* Si$_3$GeSn$_2$ (#156), (11$\bar{2}$0) surface, 6.1 Å thick hydrogen-passivated film: PBEsol E$_{surf}$ with the bulk solid and H$_2$ molecules as reference states 0.103 J/m2
* Pb4SnSe5 (I4/mmm), (100) surface, 8.6 Å film: PET-OMat-S (machine-learned potential) surface energy per unit area 0.22 J/m2
* wurtzite BN, (10$\bar{1}$0) surface, 11.0 Å slab: PBE computed lowest direct band-gap energy E$_{dir}$ 4.642 eV; vs experiment: BN (hexagonal (h-BN), P63/mmc): smallest direct gap 6.4 eV (film, 300 K, photocurrent spectroscopy)
* Zr$_4$Nb$_2$C$_3$N$_3$ (#6): PBE computed band-gap energy 0.00 eV
* ordered In$_{0.5}$Ga$_{0.5}$P (#156), (11$\bar{2}$0) surface, 8.0 Å slab: LDA EA 4.03 eV
* ZnAl$_2$O$_4$ (#63): PBEsol a-axis length 2.785 angstrom, unit cell dimension b 9.205 angstrom, cell parameter along the c axis 9.493 angstrom
* 1T-PtSSe, neutral vacant Pt site (Va$_{Pt}$), supercell of 27 atoms: PBE+D3(BJ) mean outward displacement of first-shell atoms from the defect site 0.131 angstrom, maximum displacement of a host atom from its unrelaxed position 0.469 angstrom
* GeSiN$_2$O (#9), (010) surface, 8.6 Å slab: PBE EA 4.31 eV